First-principles data

1. ordered Mg0.4Cd0.6Te in Imm2: LDA computed E_gap 1.10 eV [measured: Mg0.4Cd0.6Te (alloy, F-43m): band gap = 2.35 eV (film, 5 K)]
2. Ta3W3Mo2 intermetallic in Amm2, hafnium incorporated on the tantalum sublattice (Hf(Ta)) (next to 2 Mo, 2 Ta and 4 W), on 1 of 12 sublattice sites: SOGGA11 density of states within about 0.4 eV of the Fermi energy 0.628 states/eV per atom
3. Ni6AuZn5 in P2/m, neutral Au-on-Ni antisite (next to 2 Au, 4 Ni and 6 Zn), 24-atom cell, from the pure elements: PBEsol formation energy 0.53 eV
4. CoPdNi3 intermetallic in R3m, (11-20) surface plane, d_slab = 6.3 Å: r²SCAN density of states within about 0.2 eV of the Fermi energy 1.026 states/eV per atom, spin polarisation in the vicinity of the Fermi level -67.02 %, maximum spin magnetic moment on a single atom 2.128 μB
5. MoCoNi intermetallic in P3m1, (11-20) surface plane, d_slab = 6.5 Å: PBEsol work function Φ 4.31 eV
6. Nb4Co3Ir intermetallic in Pm: r²SCAN (remark: doubtful: the cell and its end members may not have kept one structure) ΔE_mix vs. Pnma NbCo and Pnma NbIr 18.13 meV per atom
7. MgY2 intermetallic in P4/mmm, (110) surface plane, d_slab = 10.3 Å: PBEsol γ_surf 1.02 J m⁻²
8. Ti2Te2P in R-3m, sheet, 1 layer: r2SCAN+D3(BJ) cleavage energy 0.45 J m⁻²
9. Ti4Nb4Mo7Pb intermetallic in Imma, large pair separation: r²SCAN density of states within about 0.4 eV of the Fermi energy 0.939 states/eV per atom
10. GeSb2Se4 in R3m, neutral Sb interstitial, 28-atom cell, from the pure elements: vdW-DF-C09 (remark: doubtful: it includes the strain energy of another functional's geometry) formation energy 2.68 eV
11. Pt4PdCu4 intermetallic in I4/mmm, neutral hydrogen interstitial (H(i)), 27-atom host supercell, chemical potentials taken from the elemental phases: AM05 (remark: doubtful: it includes the strain energy of another functional's geometry) formation energy 0.03 eV
12. BaPdGeSi2 in I4mm, As substituting for Ge, 1 in 5: HSE06 density of states within about 0.4 eV of the Fermi energy 0.290 states/eV per atom
13. magnesium scandium oxide Mg2Sc6O in Fm-3m: LDA density of states within about 0.4 eV of the Fermi energy 1.118 states/eV per atom
14. Fe5Pt5Pd2 intermetallic in C2/m: EAM (force field) lowest optical phonon frequency at Γ (imaginary shown as negative) 52.10 1/cm
15. PtPd2Te6 in R-3, (10-10) surface, 8.1 Å film: PET-MAD-S 1.6 (machine-learned potential) γ_surf 0.69 J m⁻²
16. Ba2Ga4PSe7 in C222, two dopants in close proximity: MACE-MPA-0 (machine-learned potential) binding energy E_b of the defect pair (negative for attraction) 0.111 eV
17. Ag7Cu intermetallic in P4/mmm, neutral copper vacancy (V(Cu)), supercell size: 32 atoms: r²SCAN average nearest-neighbor outward relaxation at the defect site -0.041 Å, maximum host-atom displacement 0.067 Å
18. barium lanthanum oxide Ba2LaO3 in Immm: SevenNet-0 (machine-learned potential) cell volume per atom 20.5 Å³ per atom
19. CuAl2-type Cr2B, manganese incorporated on the chromium sublattice (Mn(Cr)), on 1 of 16 sublattice sites: r²SCAN density of states within about 0.4 eV of the Fermi energy 0.756 states/eV per atom
20. ordered W0.75Mo0.25S1.25Te0.75 in P3m1, neutral sulfur vacancy (V(S)) (site 1 of 5), 36-atom host supercell, chemical potentials taken from the elemental phases: MS1 (remark: doubtful: it includes the strain energy of another functional's geometry) formation energy 3.40 eV
21. Hf2ZrPt3Al3 intermetallic in Amm2: PET-MAD-S 1.6 (machine-learned potential) (remark: doubtful: it relaxed to a cell whose proportions differ from the given one's by over 8%) cell volume per atom 17.5 Å³ per atom
22. Y6Pd4MgGa in I4/mmm: PBEsol density of states within about 0.4 eV of the Fermi energy 0.691 states/eV per atom, highest Γ-point phonon frequency of the simulation cell 247.5 1/cm, ΔE_mix vs. P4/mmm Y3Pd2Mg and P4/mmm Y3Pd2Ga 1.663 meV per atom
23. strontium calcium bismuth oxide Sr2Ca3Bi2O2 in P-4m2: LDA hole effective mass (harmonic mean over directions) 0.169 mₑ, arithmetic mean of the Voigt and Reuss shear moduli 31.42 GPa, polycrystalline Young's modulus (Hill) 80.06 GPa, highest Γ-point phonon frequency of the simulation cell 441.2 1/cm, Poisson's ratio (Hill) 0.274, longitudinal acoustic velocity (polycrystalline average) 4.241 km/s
24. tetragonal BiOBr in P4/nmm, neutral Br vacancy, 24-atom cell: HSE06+D3(BJ) (remark: doubtful) net magnetic moment of the simulation cell (spin only) 0.250 μB, maximum spin magnetic moment on a single atom 0.016 μB